Computed values

When GeNBr in Cm is calculated with r2SCAN+rVV10, the density is 4.16 g/cm³, the energy above competing phases is 41 meV/atom and the cohesive energy is 3.82 eV/atom.

When K2UTcO6 in Fm-3m is calculated with DFT-HSE06, the net magnetic moment is 0.00 μB/atom.

When Co(OH)Cl in P63mc is calculated with r2SCAN+rVV10, the density is 3.77 g/cm³, the energy above competing phases is 28 meV/atom and the cohesive energy is 3.97 eV/atom.

We ran DFT-PBE on V5Re2B8 in Immm and found that its density is 8.71 g/cm³, its energy above competing phases is 13 meV/atom, its cohesive energy is 6.87 eV/atom and its states at Fermi level is 0.42 per eV per atom.

When scandium(III) oxide (Sc2O3) in R-3c is calculated with r2SCAN+U, the volume is 11.7 Å³/atom. In experiments on Sc2O3 (Ia-3), the volume is 11.92 Å³/atom (diffraction).

We ran r2SCAN+U on CrVMoO7 in R3 and found that its formation energy is -2.17 eV/atom.

We ran DFT-HSE06 on Sc2ZrS5 in C2/m and found that its theoretical band gap is 1.98 eV.

We ran DFT-r2SCAN on lead chloroiodide (PbICl) in Pnma and found that its electronic permittivity by r2SCAN is 6.65.

When NaAlGeO4 in Pnma (no spin) is calculated with DFT-r2SCAN, the volume is 9.3 Å³/atom.

When SrAlGeH in P3m1 is calculated with r2SCANh, the formation energy is -0.62 eV/atom.

When BaSrBiS4 in Cm is calculated with r2SCAN+rVV10, the formation energy is -1.58 eV/atom.

When Pb2HgWO6 in P-1 is calculated with DFT-r2SCAN, the density is 7.85 g/cm³, the energy above competing phases is -3 meV/atom and the cohesive energy is 4.70 eV/atom.

When K3AuSn4 in Pmmn is calculated with DFT-HSE06, the theoretical least direct gap is 0.91 eV.

We ran DFT-PBE on LiMgMn2Te4 in I-4 and found that its volume is 31.7 Å³/atom.

We ran DFT-PBE on MnRhGe in Pnma and found that its largest atomic moment is 3.47 μB, its magnetisation is 0.96 T, its size of the spin polarisation at Fermi level is 25 % and its lead of parallel spins over the best other order is 31 meV per magnetic atom.

We ran DFT-PBE on Na2Al2Sb2O7 in P-3 and found that its volume is 15.6 Å³/atom.

When YNi2Br6 in P-31m is calculated with r2SCAN+rVV10, the density is 4.82 g/cm³, the energy above competing phases is 120 meV/atom, the cohesive energy is 3.74 eV/atom and the states at Fermi level is 0.95 per eV per atom.

We ran DFT-PBE on ThCO in C2/m and found that its volume is 15.4 Å³/atom.

When RbVMoCl6 in P312 is calculated with r2SCAN+U+rVV10, the largest atomic moment is 2.48 μB, the magnetisation is 0.00 T and the lead of parallel spins over the best other order is -4 meV per magnetic atom.

We ran DFT-r2SCAN on Eu2BN2I in C2/m and found that its density is 5.48 g/cm³, its energy above competing phases is 12 meV/atom and its cohesive energy is 5.02 eV/atom. As measured, Eu2BN2I (monoclinic) has a density of 5.57 g/cm³ (X-ray density from lattice parameters).

We ran DFT-HSE06 on Rh3Hg4Tl2 in I4/mcm and found that its theoretical band gap is 0.00 eV.

When PbPd2O6 in P-31m (substrate: GaN(0001)) is calculated with r2SCAN+rVV10, the strain at the best simple match to GaN(0001) is 0.7 %, the strain at the best match to GaN(0001) that keeps its symmetry is 0.7 %, the strain at the best simple match to GaN(0001) that keeps its symmetry is 0.7 % and the smallest cell that fits GaN(0001) within 2% is 26 Å².

When TmFe2Si2 in I4/mmm is calculated with DFT-PBE, the volume is 14.6 Å³/atom.

We ran DFT-r2SCAN on NaGaSn5 in C2 and found that its density is 5.13 g/cm³ and its cohesive energy is 2.98 eV/atom.